DFT results

- TiFe in Pm-3m, cubic, lattice fixed to that of TiRu: DFT (PBEsol) average nearest-neighbor distance 2.637 Å, mean distance d_avg of the 8 nearest atoms from the Fe site 2.637 Å
- hexagonal close-packed osmium: PBE+rVV10L c-axis resistivity–mean free path product 4.381 10⁻¹⁶ Ω m²
- chalcopyrite CGSe: PET-OMAD-S (machine-learned potential) (remark: without LO-TO splitting) ω_max(Γ) 239 cm^-1; vs expt.: highest zone-centre phonon = 273 cm⁻¹ (chalcopyrite, single crystal, E mode, Raman)
- MgZnF4 in I41md, tetragonal: PET-OMAD-S (machine-learned potential) mean atomic volume 11.3 Å3/atom
- vacancy-ordered double perovskite Rb2WCl6: r2SCAN meta-GGA mean atomic volume 27.4 Å3/atom; vs expt.: volume = 27.42 Å³/atom (293 K, diffraction)
- vanadium aluminium carbide MAX phase in P63/mmc, hexagonal, at p = 12 GPa: r2SCAN meta-GGA DOS near E_F (about ±0.2 eV) 0.492 states/eV per atom
- AlIrAgCu in P3m1: r2SCAN meta-GGA mean atomic volume 14.4 Å3/atom
- 4H-metallic silver, at p = 5 GPa: r2SCAN meta-GGA mean atomic volume 16.6 Å3/atom; vs expt.: Ag (P63/mmc) at ambient pressure: volume = 18.04 Å³/atom (diffraction)
- HfC2 in P6/mmm: DFT (PBEsol) formation energy 0.71 eV per atom
- tetragonal barium dioxide in I4/mmm, tetragonal, biaxially strained by +2.4% in the (001) plane: DFT (PBEsol) (remark: without LO-TO splitting) ω_max(Γ) 923 cm^-1; vs expt.: unstrained BaO2 (I4/mmm): highest zone-centre phonon = 843 cm⁻¹ (powder, Raman)
- LaAl2Ge2 in P-3m1, trigonal, ε_[0001] = +2%, uniaxial: DFT (PBEsol) ab-plane electron-phonon resistivity at 300 K 16.72 μΩ-cm, c-axis ρ_e-ph at 300 K 72.52 μΩ-cm, electron-phonon coupling strength λ 0.347, electron mean free path (EMFP) at 300 K 8.050 nm
- hexagonal trisodium phosphide in P63/mmc, hexagonal: HSE06@PBE calculated lowest direct bandgap 1.153 eV